Computed values

With SevenNet-l3i5 (machine-learned potential), we obtain for Al2B2As3Sb (space group Cm) a Voigt–Reuss–Hill shear modulus of 32.80 GPa, an isotropic Young's modulus in the Voigt–Reuss–Hill (VRH) scheme of 83.43 GPa, an isotropic Poisson ratio (VRH) of 0.272, a calculated Vickers hardness (empirical relation) of 4.953 GPa, a vL (polycrystal) of 4.824 km/s and a speed of sound (shear waves, polycrystal) of 2.701 km/s. Calculations on K₆Cl₅Br (space group #10) with DFT-PBE yield a Debye temperature from elastic wave velocities of 217.1 K. Calculations on RbO (space group Immm) with DFT-PBE yield a volume of 23.5 Å³/atom. Calculations on a 2D sheet of Sn₂SeS₃ (space group #164) (3 layers) with RPBE+D3 yield an E_vac − E_CBM of 5.08 eV. Calculations on Br substituting for S (site 1 of 3) in a sheet of Mo3SeS5 (5% Br) with DFT-PBEsol (remark: doubtful) yield a work function φ of 3.97 eV. With DFT-r2SCAN, we obtain for the (11-20) surface of HfNbW2C3 (space group R3m) (6.3 Å film) (remark: doubtful: it includes the strain energy of another functional's geometry) an E_surf of 3.02 J/m^2. Calculations on a (112̄0)-oriented surface of AlInN₂ (space group #166) (9.2 Å film) with DFT-PBE yield an E_surf of 1.59 J/m^2. With PBE+D3(BJ), we obtain for Bi₂InSbTeSe₅ (space group #8) an electron effective mass of 0.25 m_0. With PET-OMat-S (machine-learned potential), we obtain for a neutral selenium interstitial (Seᵢ) in WMoS₂Se₂ (space group #187) (24-atom cell, from the pure elements) (remark: doubtful: it includes the strain energy of another functional's geometry) a formation enthalpy of 4.32 eV. Calculations on a (112̄0)-oriented surface of Nb₂CN (space group #187) (8.9 Å film) with DFT-PBE yield a work function φ of 3.95 eV. With DFT-PBE, we obtain for MgGeN₂ (space group #156) a computed VBM–CBM gap of 0.25 eV. Experiment gives MgGeN2 (Pna21) a band gap of 4.28 eV (film, optical transmittance). Calculations on ScInAl₄N₆ (space group #8) with DFT (LDA) yield an average nearest-neighbor distance around In (CN = 4) of 2.111 angstrom and an average nearest-neighbor distance around Sc (CN = 4) of 2.064 angstrom.